{"formula": "W2MoO9", "sg": "Cmmm", "xc": "PET-MAD-S 1.6 (machine-learned potential)", "remark": "without LO-TO splitting", "highest phonon wavenumber at q = 0 (without LO–TO splitting) [cm^-1]": 928}
{"formula": "CsCl-type iron monoaluminide", "observed": "volume 12.32 Å³/atom (diffraction)", "xc": "PW91", "volume per atom [Å³ per atom]": 12}
{"formula": "Mg3Hg3Se5S", "sg": "No. 8", "case": "+1.5% isotropic strain within the (001) plane", "xc": "PET-OMat-S (machine-learned potential)", "volume per atom [Å³ per atom]": 29}
{"formula": "V2RuCoSi2", "sg": "No. 166", "xc": "SevenNet-0 (machine-learned potential)", "bulk modulus B [GPa]": 178}
{"formula": "InGa3Te4", "sg": "No. 156", "case": "-0.8% isotropic strain within the (0001) plane", "xc": "PBE+D3(BJ)", "E(ε) − E(0) [meV/atom]": 1.088, "mean in-plane stress (negative in compression) [GPa]": -0.650}
{"formula": "CaScGaC2", "sg": "No. 115", "xc": "DFT (PBEsol)", "remark": "without LO-TO splitting", "highest phonon wavenumber at q = 0 (without LO–TO splitting) [cm^-1]": 488}
{"formula": "NiFe", "sg": "No. 166", "observed": "NiFe (P4/mmm): volume 11.49 Å³/atom (diffraction)", "xc": "MACE-MPA-0 (machine-learned potential)", "volume per atom [Å³ per atom]": 12}
{"formula": "trigonal tellurium", "case": "P = 4.5 GPa", "xc": "PBE+D3(BJ)", "frequency of the lowest Γ-point optical mode (negative values denote imaginary frequencies) [cm^-1]": 81.55}